Calculated properties

Task: estimate the r²SCAN result for cubic CaCu$_{3}$Ir$_{4}$O$_{12}$ [Im-3].
Answer: E$_{f}$ -1.07 eV/atom

Q: What does r2SCAN, against HSE06's band edges give for the Mg$_{\mathrm{i}}$ defect in α-quartz SiO$_{2}$?
A: The donor ionization energy ΔE$_{D}$ from the conduction band edge is 2.09 eV, the E$_{A}$ − E$_{V}$ is 7.45 eV and the ionisation energy of the defect's deepest level with respect to the closer band edge is 2.09 eV.

Task: estimate the r²SCAN result for the (120) surface plane of tetragonal Zr$_{3}$P [P4$_{2}$/n].
Answer: work function φ 3.50 eV

Q: What does r2SCAN+rVV10 give for the (100) surface plane of monoclinic Ag$_{2}$CdGeTe$_{2}$Se$_{2}$ [C2]?
A: The surface energy is 0.33 J m⁻².

Task: estimate the r2SCAN+rVV10 result for the (110) surface plane of tetragonal ordered Cd$_{0.75}$Zn$_{0.25}$S [I-42m].
Answer: surface energy 0.61 J m⁻²

Task: estimate the r2SCAN+rVV10 result for chalcopyrite CdGeAs2 [I-42d].
Answer: Wulff shape elongation 1, Wulff shape flatness 1.03, percentage of total facet area from the dominant form in the equilibrium morphology 40 %, surface energy weighted by Wulff facet area fractions 0.73 J m⁻², formation energy of a 5-nanometer particle 0.011 eV/atom and degree of sphericity of the equilibrium crystal habit 0.95

Task: estimate the r²SCAN result for cubic Ta$_{3}$MnPt$_{12}$ [Im-3m].
Answer: E$_{f}$ -0.69 eV/atom

Task: estimate the r²SCAN result for monoclinic Ag$_{2}$HgGeS$_{4}$ [Pc].
Answer: crystal density 5.53 g/cm3, formation energy with respect to competing phases -9 meV atom⁻¹ and atomization energy per atom 3.02 eV/atom
In experiments on Ag2HgGeS4 (orthorhombic), the density is 5.629 g/cm³ (calculated from X-ray cell).

Task: estimate the r²SCAN result for monoclinic V$_{16}$Se$_{15}$Br [Cm].
Answer: E$_{f}$ -0.99 eV/atom

Task: estimate the a search for surface states (r2SCAN) result for 3C-GeC (remark: a learned potential puts a cut that couldn't be used 0.24 J/m² lower).
Answer: calculated energy depth to which empty surface states extend into the bandgap 1.30 eV, calculated band gap narrowing due to occupied surface states 0.24 eV and calculated total in-gap energy width of surface states 1.54 eV

Task: estimate the r2SCAN+rVV10 result for the (103) surface of Y2TeS2 [Immm].
Answer: surface energy 0.63 J m⁻²

Q: What does r²SCAN give for the H$_{\mathrm{i}}$ defect in tetragonal ScPd$_{5}$Sn [P4/mmm]?
A: The binding energy of an extra hydrogen atom to the host lattice is 0.06 eV, the volume occupied by a single inserted H atom is 1.7 Å³ and the change in total magnetic moment of the cell on adding one H atom is 0.00 Bohr magnetons.

Q: What does r²SCAN give for tetragonal Co$_{8}$Ni$_{23}$Pd [P4/mmm]?
A: The E$_{f}$ is 0.02 eV/atom.

Q: What does r2SCAN+rVV10 give for the (10-11) surface plane of rhombohedral In$_{6}$SnBr$_{8}$ [R-3]?
A: The surface energy is 0.16 J m⁻².

Task: estimate the r2SCAN+U result for the (100) surface of Ni5ZrO4(BO3)2 [Pmc21].
Answer: surface energy 1.16 J m⁻²

Task: estimate the HSE result for monoclinic Cu$_{2}$ZnSnTe$_{2}$Se$_{2}$ [C2].
Answer: calculated smallest valence-to-conduction band separation at the same k-point 0.57 eV and calculated band gap including spin-orbit coupling 0.42 eV

Task: estimate the r2SCAN+rVV10 result for the (010) surface plane of orthorhombic Bi$_{3}$Se$_{2}$Br [Cmmm] (remark: perhaps lowered by a distortion).
Answer: surface energy 0.24 J m⁻²

Q: What does r²SCAN give for tetragonal Fe$_{2}$Pt [I4/mmm]?
A: The B$_{0}$ is 197 GPa.

Task: estimate the r²SCAN result for monoclinic Mg$_{2}$PN$_{3}$ [Cc].
Answer: B$_{0}$ 159 GPa

Task: estimate the r²SCAN result for Co5Ir3 [C2/c].
Answer: elastic shear modulus 115 GPa and Young's modulus E 301 GPa

Q: What does the study of a defect (r2SCAN, against HSE06's band edges) give for the C$_{\mathrm{i}}$ defect in monoclinic Ca$_{6}$Si$_{2}$O [P2$_{1}$/c]?
A: The ΔH$_{f}$ of the defect at E$_{F}$ = E$_{VBM}$ + E$_{g}$/2 in its most favorable growth limit is 0.53 eV and the formation energy of the interstitial with the Fermi level at midgap, referenced to the pure element is 0.06 eV.

Task: estimate the r²SCAN result for the (111) surface of C15 LaMg2 [Fd-3m].
Answer: surface energy 0.90 J m⁻²

Q: What does r2SCAN+rVV10 give for the (11-20) surface plane of rhombohedral CdGaAsS [R3m]?
A: The electron affinity χ from a semilocal functional is 4.42 eV and the IE (semilocal DFT) is 5.46 eV.

Q: What does r2SCANh give for trigonal Rb$_{3}$V$_{5}$O$_{14}$ [P31m]?
A: The net magnetic moment μ is 0.00 μ_B/atom.

Q: What does r2SCANh give for Cu2HgS3SeSn [Cm, monoclinic]?
A: The net magnetic moment μ is 0.00 μ_B/atom.

Task: estimate the rev-vdW-DF2 result for GaAsSe3 [Cmc21].
Answer: net magnetic moment μ 0.00 μ_B/atom

Q: What does r2SCAN+rVV10 give for beta′-As$_{2}$Te$_{3}$ [P2$_{1}$/m]?
A: The B$_{0}$ is 25 GPa.
When As2Te3 (C2/m) is measured, the bulk modulus is 24 GPa (powder, high-pressure X-ray diffraction).

Task: estimate the r²SCAN result for triclinic Ca$_{13}$Hg$_{2}$ [P-1].
Answer: crystal density 2.62 g/cm3 and atomization energy per atom 2.01 eV/atom

Q: What does r2SCAN+rVV10 give for rhombohedral Sn$_{15}$ReTe$_{16}$ [R3m]?
A: The crystal density is 6.71 g/cm3, the formation energy with respect to competing phases is 108 meV atom⁻¹, the atomization energy per atom is 3.29 eV/atom and the DOS at the Fermi level is 0.04 per eV per atom.

Task: estimate the r2SCAN+rVV10 result for the neutral V$_{\mathrm{As}}$ defect in monoclinic TlHgAs$_{3}$S$_{6}$ [P2$_{1}$/c].
Answer: vacancy-induced Δμ$_{tot}$ 1 Bohr magnetons

Q: What does r²SCAN give for the (11-20) surface plane of hexagonal LaMg$_{6}$Ag$_{4}$ [P-6m2]?
A: The surface energy is 0.88 J m⁻².

Task: estimate the r²SCAN result for the (010) surface of CsBaFe4As4 [Cmmm] (remark: on (010), with the saddle 0.30 eV below the gas).
Answer: DFT-r2SCAN reaction barrier for H$_{2}$O dissociation starting from the free molecule and clean surface 0.00 eV